First-principles data

Crystal; Symmetry; Case; Functional; Remark; Result; measured
Cs2P2SO5; Imm2, No. 44; -; HSE06+BSE; -; "binding energy of the lowest Q = 0 exciton 2.434 eV; energy of the first bright exciton 4.710 eV; refractive index at 589 nm including excitonic effects 1.696"; -
Cs2TlInI4; P2/m, No. 10; -; r2SCAN meta-GGA; -; E_form -1.31 eV atom⁻¹; -
CuCd2GaSe4; I-4, No. 82; (110) in-plane biaxial strain of -3.6%; GLLB-SC; -; theoretical direct band gap 0.933 eV; -
InN; F-43m; at 5 GPa; PET-OMat-S (machine-learned potential); -; atomic volume 15.5 Å³/atom; InN (P63mc) at ambient pressure: volume 15.39 Å³/atom (diffraction)
Sn2Ge4SiC; Fmm2; -; DFT (PBEsol); doubtful: the cell and its end members may not have kept one structure; mixing enthalpy with respect to Pmm2 SnGe2C and Pmm2 SnGe2Si -11.26 meV per atom; -
Y2Sb; P4/nmm, No. 129; -; HSE06 hybrid DFT; -; "c33 157.6 GPa; c44 36.93 GPa; Poisson's ratio (Voigt–Reuss–Hill average) 0.242; longitudinal sound speed in the polycrystalline material 4.488 km s⁻¹; transverse sound velocity v_t of the polycrystalline aggregate 2.617 km s⁻¹; elastic-constant Debye temperature T_D 284.1 K"; -
ordered In1.5Ga0.5Te3; R3, No. 146; -; DFT (PBEsol); -; atomic volume 30.8 Å³/atom; -
Zr3S2Se3Te; P3m1, No. 156; -; r2SCAN+rVV10; -; "mean density of states in a window of roughly ±0.2 eV centred on E_F 0.180 states/eV per atom; arithmetic mean of the Voigt and Reuss shear moduli 22.11 GPa; VRH Young's modulus 54.13 GPa; c11 108.4 GPa; c12 21.82 GPa; c13 9.86 GPa"; -
KSeBiS; Cm, No. 8; -; HSE06 hybrid DFT; doubtful: the cell is unstable against strain in DFT; "arithmetic mean of the Voigt and Reuss shear moduli 6.43 GPa; VRH Young's modulus 16.27 GPa; Poisson's ratio (Voigt–Reuss–Hill average) 0.265; longitudinal sound speed in the polycrystalline material 2.133 km s⁻¹; transverse sound velocity v_t of the polycrystalline aggregate 1.206 km s⁻¹; elastic-constant Debye temperature T_D 123.6 K"; -
SrEuPt2Ge6; Amm2; -; DFT (PBEsol); -; "mean density of states in a window of roughly ±0.2 eV centred on E_F 0.493 states/eV per atom; spin polarization around the Fermi energy 34.35 %; arithmetic mean of the Voigt and Reuss shear moduli 37.35 GPa; VRH Young's modulus 98.90 GPa; largest atomic spin magnetic moment 6.767 μ_B; Poisson's ratio (Voigt–Reuss–Hill average) 0.324"; -
Heusler Fe2GaV; -; (001) in-plane biaxial strain of -1.5%; r2SCAN+SOC; -; "mean density of states in a window of roughly ±0.2 eV centred on E_F 0.039 states/eV per atom; strain energy per atom 7.569 meV per atom; mean in-plane stress σ_∥ (positive = tensile) -7.215 GPa"; -
AgCuGa2O4; P-6m2; -; DFT (PBEsol); -; atomic volume 11.4 Å³/atom; -
Mg4SnSe2Te3; R3m, No. 160; +2% equibiaxial strain in (0001), other strain components zero; PET-OMat-S (machine-learned potential); -; "strain energy per atom 6.850 meV per atom; mean in-plane stress σ_∥ (positive = tensile) 2.048 GPa"; -
Sr4Ir2Pt2C3N; Fmmm, No. 69; -; DFT (PBEsol); -; E_form -0.30 eV atom⁻¹; -
stannite Cu2MnGeSe4; -; -; vdW-DF2; -; "mean density of states in a window of roughly ±0.4 eV centred on E_F 0.443 states/eV per atom; spin polarization around the Fermi energy 20.50 %; largest atomic spin magnetic moment 3.961 μ_B"; -
GeZr2S3Se3; P3m1, No. 156; -; vdW-DF2; -; atomic volume 25.9 Å³/atom; -